formula & symmetry & case & lab value & functional & computed band gap [eV] \\
\hline
PdGeS & Pca2₁, #29 & -0.75% biaxial strain in the (010) plane & - & PBEsol & 0.20 \\
spinel CdGa2O4 & Fd-3m & at 4 GPa & CdGa2O4 (Fd-3m) at ambient pressure: band gap = 3.5 eV (powder, diffuse reflectance) & GLLB-SC & 3.78 \\
Nb3Sb2 & R-3m & at 1 GPa & - & r²SCAN+D3(BJ)-ATM & 0.00 \\
PdFeTi₂Sb₂ & I4̄2d, #122 & - & - & HSE06 & 1.14 \\
CoRuSc₄ & I422, #97 & - & - & r2SCAN & 0.00 \\
Ni₄TiHf₂Ge₄ & Immm, #71 & +1.6% uniaxial strain along [010], other dimensions held & - & PBEsol & 0.00 \\
C₂H₈IN & C2/m, #12 & at 1.5 GPa & - & DD-r²SCANH & 7.28 \\
Cd2ZnSe3 & P3m1 & on the lattice of Cd2ZnS3 & unstrained Cd2ZnSe3 (alloy, P63mc): band gap = 1.99 eV (295 K, photoluminescence) & HSE06 & 1.94 \\
BaAt₂ & P3̄m1, #164 & - & - & HSE06+D3 & 3.91 \\
Bi2Te3-type In2Te3 & R-3m & - & In2Te3 (α, F-43m): band gap = 1.2 eV (0 K) & HSE06+D3(BJ) & 0.00 \\
MnTe3 & P21/m & - & - & MS1 & 0.00 \\
Co₃Mo & I4/mmm, #139 & - & - & r2SCAN & 0.00 \\